## PS3F (Pc, no. 7), (100) plane strained biaxially by +1.2%
HSE06+D3 results
volume: 24.4 Å³/atom

## GaAsO4 (P21/c)
DFT (r2SCAN) results
mean distance from the Ga site to its 6 nearest neighbours: 1.968 Å

## CdZn3SeTe3 (Amm2, no. 38)
DFT (r2SCAN) results
mean electron mass: 0.11 m_e

## PdSn3 (Cmce, no. 64), (100) plane strained biaxially by +3%
DFT-PBEsol results
volume: 23.1 Å³/atom
expt.: unstrained PdSn3 (Cmce): volume 22.45 Å³/atom (diffraction)

## ZrNbV2N4 (P4/mmm, no. 123)
DFT-PBEsol results
computed band gap: 0.00 eV

## Y2AlInN4 (Cmmm)
DFT-PBEsol results
hole mass (harmonic mean over directions): 0.441 m_e

## C (I4/mmm)
rVV10 results
density of states within about 0.2 eV of the Fermi level: 0.421 states/eV per atom
mean Fermi velocity: 7.687 10⁵ m/s

## palladium(II) fluoride (Pa-3, no. 205)
hybrid DFT (HSE06) results
volume: 12.4 Å³/atom
expt.: PdF2 (P42/mnm): volume 13.87 Å³/atom (diffraction)

## Zn4Ga2N (I4_1/amd, no. 141)
PET-MAD-S 1.6 (machine-learned potential) results
lowest optical phonon at the zone centre (negative if imaginary): -81.27 cm⁻¹

## LiPt2 (Fd-3m, no. 227)
SevenNet-0 (machine-learned potential) results
volume: 17.2 Å³/atom
expt.: volume 18.29 Å³/atom (diffraction)

## ScGe3O6H3 (R3m)
mBJ results
computed smallest direct gap: 3.113 eV

## ScZrBi (I4/mmm, no. 139), (110) plane strained biaxially by -4.5%
DFT (LDA) results
density of states within about 0.2 eV of the Fermi level: 1.021 states/eV per atom

## CdMnTe2 (Cm), +2% biaxial strain in the (001) plane
mBJ results
net moment: 0.00 μB/atom

## FePt (Amm2)
DFT-PBEsol results
volume: 13.5 Å³/atom
expt.: FePt (P4/mmm): volume 13.80 Å³/atom (diffraction)

## 1T-VTe2 (P-3m1), +1% uniaxial strain along [0001]
rev-vdW-DF2 results
density of states within about 0.2 eV of the Fermi level: 0.733 states/eV per atom
mean Fermi velocity: 2.884 10⁵ m/s
spin polarisation near the Fermi level: 4.54 %
largest spin moment on one atom: 0.778 μB
magnetocrystalline anisotropy per volume (positive for an easy axis): -1.305 MJ/m³
orbital moment of the most magnetic element: -0.010 μB

## Lu2InSi2 (Immm, no. 71), in the unit cell of Lu2AlSi2
hybrid DFT (HSE06) results
density of states within about 0.2 eV of the Fermi level: 0.282 states/eV per atom

## CoNiP (P4/nmm, no. 129), (100) plane strained biaxially by +1.5%
WC results
volume: 10.8 Å³/atom

## Ni3Ir (Immm)
TM results
remark: doubtful: it includes the strain energy of another functional's geometry
energy of formation: 0.13 eV/atom

## lanthanum disilicate (C2/m, no. 12)
SevenNet-l3i5+D3(BJ) (machine-learned potential) results
remark: without LO-TO splitting
top optical phonon: 1014 cm-1

## HfZrO4 (P-4m2)
DFT (r2SCAN) results
remark: doubtful
hole mass (harmonic mean over directions): 1.599 m_e

## Sr2ScNbO6 (Fm-3m, no. 225)
DD-PBE0 results
computed band gap: 4.63 eV

## BeAg2SiTe3S (P1, no. 1)
hybrid DFT (HSE06) results
computed smallest direct gap: 2.076 eV
hole mass (harmonic mean over directions): 0.282 m_e

## Sn (Pm-3m)
DFT-PBEsol results
volume: 28.0 Å³/atom
expt.: Sn (I41/amd): volume 27.05 Å³/atom (diffraction)

## Ba2BiInS5 (Cmc2_1, no. 36)
PET-OMat-S (machine-learned potential) results
volume: 28.3 Å³/atom
expt.: volume 27.36 Å³/atom (293 K, diffraction)